DFT results

## Ge3SiO8 [Cmmm]
HSE06+D3(BJ) results
calculated band gap: 4.37 eV

## Ti2NiCoO6 [No. 146], +0.5% [0001] uniaxial strain
GGA-PBEsol results
maximum spin magnetic moment on a single atom: 2.499 Bohr magnetons
total energy per atom referenced to zero strain: 0.106 meV atom⁻¹
uniaxial stress σ (positive in tension): 0.992 GPa
N(E) within ~0.2 eV of EF: 0.696 states/eV per atom
spin polarization near the Fermi level: -100 %

## InGaS2, sheet, +0.5% biaxial strain in its plane
MACE-MPA-0 (machine-learned potential) results
total energy per atom referenced to zero strain: 0.414 meV atom⁻¹
avg. in-plane σ2D (tension > 0): 0.414 N/m

## FeSi-type RuGe
GGA-PBEsol results
ρ: 10.23 g cm⁻³
mean nearest-neighbour distance: 2.447 Å
cell length a: 4.831 Å
mean Ru-site bond distance (CN = 13): 2.764 Å
measured: a = 4.846 Å (FeSi type, x-ray diffraction)

## Sr2MgWO6 [I4/m]
vdW-DF-C09 results
heat of formation: -3.12 eV/atom

## HfGeSi4N8 [No. 82]
GGA-PBE results
average volume per atom: 10.9 Å³ per atom

## NiMnFe2 [No. 156]
MACE-MPA-0 (machine-learned potential) results
K0: 141 GPa

## Tc2N3F3 [No. 5]
GGA-PBEsol results
remark: doubtful
N(E) within ~0.2 eV of EF: 0.119 states/eV per atom

## Pb2HfNbO6 [P4/mmm]
GGA-PBE results
heat of formation: -2.25 eV/atom

## Sc3AlSi [Pm-3m]
LDA results
polycrystalline longitudinal sound velocity: 6.801 km/s
aggregate shear-wave velocity VS: 3.976 km/s
elastic-constant Debye temperature TD: 460.1 K

## ordered PbZr0.5Ti0.5O3 [No. 99], (001) biaxial strain, ε = -1%
revPBE results
remark: doubtful: it includes the strain energy of another functional's geometry
total energy per atom referenced to zero strain: -0.393 meV atom⁻¹

## ordered AlP0.75Sb0.25 [No. 8], strained +3.6% in shear between [010] and [001]
LAK results
total energy per atom referenced to zero strain: 4.909 meV atom⁻¹
shear component of the stress tensor: 1.901 GPa

## AlCa2Li [No. 225]
GGA-PBEsol results
average volume per atom: 26.7 Å³ per atom

## TaMo3S8 [No. 187]
LDA results
N(E) within ~0.4 eV of EF: 0.175 states/eV per atom

## PdCd3 [Pm-3m]
MACE-MPA-0 (machine-learned potential) results
arithmetic mean of the Voigt and Reuss shear moduli: 23.20 GPa
Young's modulus (Voigt–Reuss–Hill average): 63.29 GPa
C11: 95.86 GPa
C12: 68.39 GPa
C44: 32.96 GPa
Poisson's ratio (Voigt–Reuss–Hill average): 0.364

## ordered In0.5Ga0.5N [No. 8], strained +1.8% in shear between [100] and [010]
PBE0@PBE results
calculated lowest direct band-gap energy E_dir: 2.100 eV
measured: In0.5Ga0.5N (alloy, wurtzite, P63mc): band gap = 1.75 eV (film, 295 K, optical absorption)

## AlB2-type CaSi2
GGA-PBEsol results
average volume per atom: 19.8 Å³ per atom
measured: CaSi2 (P-3m1): volume = 22.25 Å³/atom (diffraction)

## InSb [No. 59], -3% [010] uniaxial strain
WC results
remark: doubtful
average Fermi velocity: 10.72 10⁵ m/s

## Ni [Fm-3m]
PW91 results
magnetic moment per atom: 0.63 μ_B/atom
measured: saturation moment per atom = 0.6 μB (bulk)

## Bi2SbTe3 [No. 156]
PBE+D3(BJ) results
average volume per atom: 32.7 Å³ per atom

## Mo2CuAl5 [P4/mmm]
GGA-PBEsol results
N(E) within ~0.2 eV of EF: 0.136 states/eV per atom

## CrMoC2 [No. 164]
MACE-MPA-0 (machine-learned potential) results
K0: 401 GPa

## NiPt2Fe [No. 123], strained +1.5% in shear between [100] and [001]
LDA results
N(E) within ~0.2 eV of EF: 0.936 states/eV per atom
average Fermi velocity: 3.310 10⁵ m/s
spin polarization near the Fermi level: -52.49 %
maximum spin magnetic moment on a single atom: 2.991 Bohr magnetons
total energy per atom referenced to zero strain: 1.190 meV atom⁻¹
shear component of the stress tensor: 2.034 GPa

## WO3 [Pm-3m]
LAK results
average volume per atom: 13.9 Å³ per atom
measured: WO3 (P21/c): volume = 13.22 Å³/atom (diffraction)